Simulation summary

compound & symmetry & case & functional & V/N [Å³ per atom] & observed \\
\hline
Co$_{2}$GaNi & P4/mmm & - & MS-B86bl & 11.4 & - \\
Hf$_{2}$O$_{8}$SiZr & P$\bar{4}$2m & - & PET-OMat-S (machine-learned potential) & 10.6 & - \\
ZrTiV3Ni & R3m & - & PET-OMat-S (machine-learned potential) & 15.2 & - \\
Hf2CTe & P63/mmc & - & LDA & 16.7 & - \\
AlCo$_{2}$Ta$_{2}$ & P4/mbm & +3% biaxial strain in the (001) plane & PET-OMat-S (machine-learned potential) & 15.0 & - \\
Ru4PtGa5 & P4/mmm & - & PET-MAD-S 1.6 (machine-learned potential) & 13.7 & - \\
CdAl7 & Fm-3m & - & MACE-MPA-0 (machine-learned potential) & 17.4 & - \\
HfZrPtCo & F-43m & - & MACE-MPA-0 (machine-learned potential) & 17.5 & - \\
HfO$_{6}$PtSr$_{2}$ & Fm$\bar{3}$m & at 10 GPa & r2SCAN & 12.4 & - \\
wurtzite copper hydride & - & +2.4% biaxial strain in the (0001) plane & SevenNet-l3i5+D3(BJ) (machine-learned potential) & 7.7 & unstrained CuH (P63mc): volume = 8.36 Å³/atom (diffraction) \\
Hf3ZrPd4Ge4 & Pm & +1% biaxial strain in the (001) plane & r2SCAN & 17.1 & - \\
AgAuNiSn & P3m1 & at 2.5 GPa & HSEsol & 16.6 & - \\
GaHg$_{2}$NaS$_{4}$ & I$\bar{4}$2m & +2.25% biaxial strain in the (001) plane & PBEsol & 24.2 & - \\
Au$_{5}$Hf$_{3}$ & P4/mmm & - & r2SCAN & 18.5 & - \\
CoRu$_{6}$ & R$\bar{3}$m & at 1.5 GPa & PBEsol & 13.7 & - \\
Hf$_{3}$N$_{4}$Y$_{2}$ & P$\bar{3}$m1 & - & HSE06 & 14.1 & - \\